DFT results

Q: What does GGA-PBEsol give for ScInAl₂N₄ [I4̄, tetragonal] ((001) biaxial strain, ε∥ = -1%)?
A: The unit cell dimension a is 4.640 Å and the unit cell dimension c is 9.199 Å.

Task: estimate the PBE+D3(BJ) result for IrPtO₄ [P3̄m1, trigonal].
Answer: unit cell dimension a 3.144 Å and unit cell dimension c 8.365 Å

Task: estimate the GGA-PBEsol result for a C_{B} center (site 1 of 2) in Rh₆B₂Sn₅ [P6̄2m, hexagonal] (on 1 of 4 sublattice sites).
Answer: unit cell dimension a 6.589 Å, unit cell dimension c 5.529 Å, average bond length at the dopant site (6 nearest neighbors) 2.111 Å and ΔV_atom/V_atom -0.066 %

Task: estimate the r2SCAN meta-GGA result for Cu substituting for Zn (4-fold site) in Co3Zn2O8 [P63mc] (1 in 4).
Answer: unit cell dimension a 5.632 Å, unit cell dimension c 9.230 Å, average bond length at the dopant site (4 nearest neighbors) 1.910 Å and ΔV_atom/V_atom -0.506 %

Task: estimate the GGA-PBE result for CrB-type NiB.
Answer: unit cell dimension a 2.948 Å, unit cell dimension b 7.361 Å and unit cell dimension c 2.983 Å
Measurements on it find a = 2.925, b = 7.396, c = 2.966 Å (diffraction, on the paper's own axes).

Task: estimate the GGA-PBEsol result for a two-dimensional (2D) nanosheet of HfZrSe₄.
Answer: unit cell dimension a 3.729 Å, unit cell dimension b 6.445 Å and height difference Δz between the highest and lowest atoms 3.156 Å

Task: estimate the GGA-PBE result for a film with its surfaces parallel to the (112̄0) planes of In₂PSb (film thickness ~8 Å, plane indexed on the ordered lattice).
Answer: unit cell dimension a 6.932 Å, unit cell dimension b 7.587 Å, average nearest-neighbor distance ⟨dNN⟩ 2.754 Å and height difference Δz between the highest and lowest atoms 6.312 Å

Task: estimate the GGA-PBE result for a Br_{Te} center in CdBeSeTe [P3m1, trigonal] (on 1 of 9 sublattice sites).
Answer: unit cell dimension a 4.172 Å, unit cell dimension c 6.963 Å, average bond length at the dopant site (4 nearest neighbors) 2.817 Å and ΔV_atom/V_atom 1.251 %

Q: What does GGA-PBEsol give for TiGeSi [F222, orthorhombic]?
A: The unit cell dimension a is 4.881 Å, the unit cell dimension b is 8.356 Å, the unit cell dimension c is 8.632 Å, the crystallographic density Dx is 5.606 g/cm3, the average nearest-neighbor distance ⟨dNN⟩ is 2.575 Å and the minimum interatomic distance is 2.574 Å.

Task: estimate the GGA-PBEsol result for Cd2Zn2Se3Te [Cm].
Answer: unit cell dimension a 15.51 Å, unit cell dimension b 4.194 Å, unit cell dimension c 7.315 Å, crystallographic density Dx 5.645 g/cm3, average nearest-neighbor distance ⟨dNN⟩ 2.531 Å and conventional unit cell angle β 117.1 °

Q: What does GGA-PBEsol give for a Fe_{Mo} center in a sheet of MoS₂ (on 1 of 12 sublattice sites)?
A: The unit cell dimension a is 3.136 Å, the height difference Δz between the highest and lowest atoms is 3.136 Å, the average bond length at the dopant site (6 nearest neighbors) is 2.274 Å and the per-atom area change ΔA/A0 is -0.293 %.

Q: What does GGA-PBE give for GdVO₄ [I4₁/amd, tetragonal]?
A: The unit cell dimension a is 7.280 Å, the unit cell dimension c is 6.378 Å, the crystallographic density Dx is 5.349 g/cm3, the average nearest-neighbor distance ⟨dNN⟩ is 1.831 Å and the minimum interatomic distance is 1.724 Å.
Experiment gives it a = 7.213, c = 6.348 Å and a density of 5.48 g/cm³ (zircon, single crystal).

Q: What does GGA-PBEsol give for SnSi₇ [Amm2, orthorhombic]?
A: The unit cell dimension a is 3.939 Å, the unit cell dimension b is 7.885 Å and the unit cell dimension c is 11.14 Å.

Q: What does r2SCAN+D3(BJ) give for an As_{S} center in Hf₂SSe₂Te [P3m1, trigonal] (on 1 of 4 sublattice sites)?
A: The unit cell dimension a is 3.757 Å, the unit cell dimension c is 12.45 Å, the average bond length at the dopant site (3 nearest neighbors) is 2.631 Å and the ΔV_atom/V_atom is -1.114 %.

Q: What does GGA-PBE give for a (10-10) film of MoC (about 10 Å thick)?
A: The unit cell dimension a is 2.911 Å, the unit cell dimension b is 5.707 Å, the average nearest-neighbor distance ⟨dNN⟩ is 2.148 Å and the height difference Δz between the highest and lowest atoms is 8.689 Å.

Task: estimate the GGA-PBE result for B substituting for C (site 3 of 4) in Ge3C2 [Cm] (12.5% B).
Answer: unit cell dimension a 18.73 Å, unit cell dimension b 3.145 Å, unit cell dimension c 5.007 Å, average bond length at the dopant site (2 nearest neighbors) 1.858 Å and ΔV_atom/V_atom 0.873 %

Q: What does GGA-PBE give for A-type Y₂O₃ [P3̄m1, trigonal]?
A: The unit cell dimension a is 3.661 Å, the unit cell dimension c is 5.886 Å, the crystallographic density Dx is 5.488 g/cm3, the average nearest-neighbor distance ⟨dNN⟩ is 2.275 Å and the minimum interatomic distance is 2.200 Å.
When Y2O3 (cubic, Ia-3) is measured, the density is 5.03 g/cm³ (X-ray density).

Q: What does GGA-PBE give for PdPtTe₂ [Pm, monoclinic]?
A: The unit cell dimension a is 7.269 Å, the unit cell dimension b is 7.474 Å, the unit cell dimension c is 7.285 Å and the conventional unit cell angle β is 90.04 °.

Q: What does GGA-PBE give for PtNiGe [I-4m2]?
A: The unit cell dimension a is 3.869 Å and the unit cell dimension c is 6.206 Å.

Task: estimate the GGA-PBE result for a P_{O} center (site 1 of 6) in LaGd₃O₆ [Pm, monoclinic] (on 1 of 18 sublattice sites).
Answer: unit cell dimension a 6.218 Å, unit cell dimension b 3.789 Å, unit cell dimension c 6.710 Å, average bond length at the dopant site (12 nearest neighbors) 3.011 Å and ΔV_atom/V_atom 5.273 %

Task: estimate the PBE+D3(BJ) result for Mo2S3Te [Imm2].
Answer: unit cell dimension a 3.233 Å, unit cell dimension b 25.42 Å and unit cell dimension c 5.566 Å

Task: estimate the GGA-PBEsol result for S substituting for N (next to 4 Mo and 2 Nb) in NbMoN2 [Imm2] (25% S).
Answer: unit cell dimension a 3.003 Å, unit cell dimension b 11.73 Å, unit cell dimension c 5.209 Å, average bond length at the dopant site (6 nearest neighbors) 2.462 Å and ΔV_atom/V_atom 12.55 %

Task: estimate the GGA-PBEsol result for Sc3InN4 [R-3m].
Answer: unit cell dimension a 3.207 Å, unit cell dimension c 31.10 Å, crystallographic density Dx 5.499 g/cm3, average nearest-neighbor distance ⟨dNN⟩ 2.246 Å and minimum interatomic distance 2.226 Å

Task: estimate the DFT-LDA result for a two-dimensional (2D) nanosheet of WTe₂.
Answer: unit cell dimension a 3.461 Å and height difference Δz between the highest and lowest atoms 3.597 Å